Task: estimate the HSE06 hybrid DFT result for a (010)-oriented surface of monoclinic NbCeO4 (film 5.6 angstroms in thickness) (remark: doubtful).
Answer: computed band gap 4.05 eV
In the lab, bulk NbCeO4 (monoclinic fergusonite, C2/c) shows a band gap of 3.25 eV (powder, 300 K, diffuse reflectance).

Task: estimate the r2SCAN+rVV10 result for Ni substituting for Al in Ca4Al6O13 (I-43m) (1 in 12).
Answer: total spin magnetic moment of the cell 3 Bohr magnetons and largest single-site spin moment (m_max) 1.974 Bohr magnetons

Task: estimate the optB88-vdW result for the (010) surface of Zr2IrZn (P21/m) (4.3 Å film) (remark: doubtful: it includes the strain energy of another functional's geometry).
Answer: surface energy σ 2.03 J/m2

Task: estimate the r2SCAN+SOC result for a (100)-oriented surface of Ir-Cu-Zn compound Ir3CuZn4 (I4/mmm) (film 10.5 angstroms in thickness).
Answer: vacuum work function 4.98 eV

Task: estimate the HSE06 hybrid DFT result for neutral antisite Pt on the Al sublattice (Pt_Al) in Ba-Ca-Pt-Al compound Ba2CaPt7Al2 (R-3m) (48 atoms per supercell).
Answer: electronic DOS in a window of about ±0.4 eV centered on the Fermi energy 0.314 states/eV per atom

Task: estimate the r2SCAN-L result for the neutral C vacancy (V_C) in hafnium zinc carbide Hf2ZnC (R-3m) (28 atoms per supercell).
Answer: electronic DOS in a window of about ±0.4 eV centered on the Fermi energy 0.466 states/eV per atom

Q: What does TASK give for α-Mg2C3?
A: The computed band gap is 2.60 eV.

Task: estimate the v2-sregTM result for a (11-20)-oriented surface of Ga3NPSb (P3m1) (film 3.7 angstroms in thickness).
Answer: E_vac − E_CBM 3.54 eV

Q: What does DFT (PBEsol) give for Sn substituting for Sb in FrPbSb (C2/m) (1 in 12)?
A: The electronic DOS in a window of about ±0.4 eV centered on the Fermi energy is 0.258 states/eV per atom.

Task: estimate the LDA+SOC result for an ultrathin sheet of RhTeBr (P3m1) (layer number N = 1).
Answer: cleavage energy Ecl 0.18 J/m2

Q: What does DFT (PBEsol) give for a (010)-oriented surface of Zn3Be2SSe4 (Cm) (film 5.7 angstroms in thickness)?
A: The ionization potential is 5.85 eV.

Task: estimate the DFT-LDA result for Al5P4As (Cm).
Answer: computed band gap 1.38 eV

Q: What does SCAN+rVV10 give for a neutral Pd vacancy (site 4 of 4) in Pd4Te5S3 (P3m1) (36-atom cell, from the pure elements) (remark: doubtful: it includes the strain energy of another functional's geometry)?
A: The E_f is 1.35 eV.

Task: estimate the r2SCAN+rVV10 result for the neutral Ge vacancy (V_Ge) (site 7 of 11) in tin germanide Sn3Ge11 (R3m) (42-atom cell, Ge-rich growth conditions) (remark: doubtful: it includes the strain energy of another functional's geometry).
Answer: E_f 1.44 eV

Task: estimate the DFT (PBEsol) result for a (0001)-oriented film of Co-Ni compound CoNi2 (thickness ≈ 12 Å, indexed as {111} in the underlying cubic cell, Fe substituted for the outermost Ni).
Answer: magnetic moment 1.56 μB per atom

Task: estimate the HSE06 hybrid DFT result for the neutral Cu vacancy (V_Cu) in Ca-Ir-Cu compound Ca4IrCu (C2/c) (24 atoms per supercell).
Answer: electronic DOS in a window of about ±0.4 eV centered on the Fermi energy 0.473 states/eV per atom